First-principles data

According to hybrid DFT (HSE06), Ca2ZrTiGe2O10 in P-1 has a calculated bandgap energy of 4.93 eV. According to derived from AMSET without the carriers' screening of phonons (r²SCAN's bands fitted to HSE06's, with spin-orbit coupling), and from the phonons' Boltzmann equation (r²SCAN+rVV10), thorium(IV) selenide in Pnma, orthorhombic has a peak p-type ZT at 600 K with the lattice thermal conductivity scaled from 300 K of 0.408. At the hybrid DFT (HSE06) level, Cs1 Mg4 P3 in P4/mmm, tetragonal shows a calculated smallest direct gap of 2.17 eV and a calculated fundamental gap including spin–orbit effects of 2.05 eV. At the DFT (r2SCAN) level, the (021) surface of Pr2Rh2Cu in Cmce shows a surface energy γ of 1.24 J/m^2. According to r²SCAN+rVV10, α-trizinc divanadate has a mass density of 4.97 g/cc, a formation energy ΔEcp relative to the most competing phases of -19 meV atom⁻¹ and an atomisation energy per atom of 5.09 eV atom⁻¹. Experiment gives it a density of 5000 kg/m³, or 5 g/cm³. According to r²SCAN+U, Fe1 Ga1 O6 Y2(111) in P21/c, monoclinic has a surface energy γ of 1.36 J/m^2. At the r²SCAN+rVV10 level, Ag1 Co1 La2 in P21/m, monoclinic shows a V/N of 25.3 Å³ per atom. At the DFT (r2SCAN) level, Ba3Sc2O7 in I4/mmm (remark: the magnetic order is undecided) shows a net magnetic moment μ of 0.17 Bohr magnetons per atom. According to hybrid DFT (HSE06), rhombohedral lanthanum gallium oxide has a calculated bandgap energy of 5.50 eV. As measured, LaGaO3 (orthorhombic perovskite, Pnma) has a band gap of 4.4 eV. At the Boltzmann equation in r²SCAN+rVV10 level, Bi3InS6 in R3m shows an off-diagonal share of the lattice thermal conductivity at 300 K from r2SCAN Boltzmann transport of 17.69 %, a mean fractional phonon linewidth at T = 300 K from r²SCAN Boltzmann transport calculations of 5.91 % and a direction-averaged lattice contribution to the thermal conductivity at 300 K from Boltzmann transport theory at the r2SCAN level of 1.45 W/m·K. At the a learned potential level, Cu2 Hg1 S4 Si1 in Pmn21, orthorhombic (pair: Cu Hg) shows a minimum ΔE_swap for one atom pair (MLIP energies and geometries, no DFT relaxation) of 0.41 eV and an energy above the parent crystal of the most favorable other chemical ordering, from a machine-learning interatomic potential in cells optimized by it and not by DFT (smallest cells, or any if clearly below the parent) of 11 meV atom⁻¹. At the r²SCANh level, Ag2InGaS4 in I-4 shows an optical dielectric constant of 5.87, a lowest zone-centre optical mode frequency of 34 cm^-1 and a highest zone-centre vibrational frequency including the LO shift of 376 cm^-1. At the DFT (r2SCAN) level, Co6 Sc12 Sn1 in Im-3, cubic shows a maximum magnetic moment on an individual atom of 0.70 μ_B, a saturation magnetisation μ_0M_s of 0.01 T, a magnitude of the spin polarisation P at the Fermi energy of 15 % and a min(E_non-FM) − EFM of 6 meV per magnetic atom. At the hybrid DFT (HSE06) level, As1 Mg2 N3 in Cmc21, orthorhombic shows a HSE06 BTE lattice thermal conductivity κL in the best-conducting direction at 300 K of 50.98 W/m·K. At the r²SCAN+rVV10 level, Ba1 Ru4 Sn6 in I-42m, tetragonal shows a mass density of 8.69 g/cc, a formation energy ΔEcp relative to the most competing phases of 40 meV atom⁻¹, an atomisation energy per atom of 4.76 eV atom⁻¹ and a Fermi-level density of states of 0.53 per eV per atom. According to r²SCAN+U, Mn1 Na6 Ni3 O12 Sb2 in P2, monoclinic (remark: the magnetic order is undecided) has a net magnetic moment μ of 0.12 Bohr magnetons per atom. According to DFT (r2SCAN), cubic perovskite BaNbO3 in Pm-3m has a V/N of 13.8 Å³ per atom. When BaNbO3 (Pm-3m) is measured, the volume is 13.18 Å³/atom (diffraction). At the Boltzmann equation in r²SCAN+U, with V's mass set to 24.3 level, Mg4 O5 V1 in C2/m, monoclinic (temperature: 300, mass of: V, mass: 24.3) (remark: without scattering by spins) shows a κph along b (300 K, Peierls–Boltzmann equation, r²SCAN+U, mass substitution on one element) of 39.67 W/m·K and a c-axis lattice thermal conductivity at 300 K from the Boltzmann transport equation in r2SCAN+U with the atomic mass of one element modified of 32.46 W/m·K. At the DFT (r2SCAN) level, Na2 O9 Sn4 in P-3c1, trigonal shows a net magnetic moment μ of 0.00 Bohr magnetons per atom. At the DFT (r2SCAN) level, C1 Ca1 Cs1 F1 O3 in P-62m, hexagonal shows a V/N of 16.2 Å³ per atom. In the lab, it shows a volume of 16.19 Å³/atom (293 K, diffraction). At the hybrid DFT (HSE06) level, Na4Mn5O12 in C2 shows a calculated bandgap energy of 3.06 eV. According to r²SCAN+U, Fe1 O6 Pt1 Sb1 in P-31c, trigonal has a modulus of rigidity (G) of 94 GPa and a modulus of elasticity in tension of 243 GPa. At the HSE06, with a core hole level, Ce5Zr3O16 in C222 shows a maximum O 1s XPS binding-energy difference ΔBE between sites (HSE06) of 0.18 eV. At the r²SCANh level, Mo3 O10 Sr1 in P21/c, monoclinic shows an optical dielectric constant of 4.22, a lowest zone-centre optical mode frequency of 37 cm^-1 and a highest zone-centre vibrational frequency including the LO shift of 1024 cm^-1. At the DFT (r2SCAN) level, Mo1 O4 Sn1 in I41md, tetragonal shows a ΔEf of -1.93 eV atom⁻¹. At the r²SCAN+U level, MgMn4O8 in P-1 shows a V/N of 11.1 Å³ per atom. According to r²SCANh, potassium hexafluoroosmate(V) in R-3, rhombohedral has a ΔEf of -2.43 eV atom⁻¹. According to r²SCAN+rVV10, CaMo6Te8 in R-3 has a ΔEf of -0.47 eV atom⁻¹. According to DFT (r2SCAN), Ni1 Si2 Tm1 in Cmcm, orthorhombic (remark: 4f levels left out) has a calculated bandgap energy of 0.00 eV. At the hybrid DFT (HSE06) level, aluminium monoselenide in R3m, rhombohedral shows a calculated smallest direct gap of 3.05 eV. According to DFT (r2SCAN), Cd1 Mg30 O32 Zn1 in P4/mmm, tetragonal has a max. principal κL (300 K, BTE, r2SCAN) of 21.62 W/m·K. At the r²SCAN+rVV10 level, Ga2 La2 Se1 in R-3m, rhombohedral shows a V/N of 25.6 Å³ per atom.